{"formula": "ordered CuGa₀.₅Al₀.₅O₂", "sg": "P3̄m1", "case": "at 8 GPa", "xc": "DFT-PBEsol", "remark": "without LO-TO splitting", "highest zone-center phonon [cm-1]": 815}
{"formula": "AgPbSeF", "sg": "P4/nmm", "case": "-1.5% biaxial strain in the (001) plane, other dimensions held", "xc": "CHGNet 0.3.0 (machine-learned potential)", "energy relative to the unstrained cell [meV/atom]": 2.697, "mean in-plane stress, positive in tension [GPa]": -1.422}
{"formula": "TiRh₇", "sg": "Fm3̄m", "xc": "DFT (LDA)", "density of states within about 0.2 eV of the Fermi level [states/eV per atom]": 0.823}
{"formula": "monoclinic HfO2", "sg": "P21/c", "case": "-1% biaxial strain in the (010) plane", "xc": "DD-PBE0", "calculated band gap [eV]": 6.01, "measured": "unstrained HfO2 (P21/c): band gap = 5.9 eV"}